Simulation summary

OsTeBr in P-3m1 by DFT (r2SCAN) → atomic volume 26.3 A^3/atom
olivine-type Mg2GeS4 by DFT (r2SCAN) → atomic volume 20.6 A^3/atom
CrAl2CoO6 in Cm by DFT-PBE → atomic volume 9.9 A^3/atom
orthorhombic lanthanum lutetium oxide by hybrid DFT (HSE06) → atomic volume 14.7 A^3/atom
RhCuCs2I6 in Fm-3m by DFT (r2SCAN) → atomic volume 35.7 A^3/atom
chlorine perchlorate (Cl2O4) in P21 by r2SCAN+D4 → atomic volume 16.5 A^3/atom
MnWSi in Cmcm by DFT (r2SCAN) → atomic volume 12.6 A^3/atom
CN in Pnnm by DFT (r2SCAN) → atomic volume 6.2 A^3/atom
HgCl2 in Pnma by rev-vdW-DF2 → atomic volume 27.4 A^3/atom; vs experiment: volume 27.37 Å³/atom (diffraction)
double perovskite TaGaCa2O6 by DFT (r2SCAN) → atomic volume 11.5 A^3/atom
sulfur monobromide (S2Br2) in Aea2 by r2SCAN+rVV10 → atomic volume 34.4 A^3/atom; vs experiment: volume 30.02 Å³/atom (diffraction)
MgB2C2 in P-3m1 by DFT-PBE → atomic volume 7.5 A^3/atom
Ir2LaP2 in P4/nmm by DFT (r2SCAN) → atomic volume 17.0 A^3/atom
EuKCs2Cl6 in Fm-3m by r2SCAN+rVV10 → atomic volume 34.8 A^3/atom
Cs2MnS2 in Ibam by r2SCAN+rVV10 → atomic volume 31.9 A^3/atom; vs experiment: volume 33.54 Å³/atom (diffraction)
cesium trichlorogermanate (CsGeCl3) in R3m by r2SCAN+rVV10 → atomic volume 40.5 A^3/atom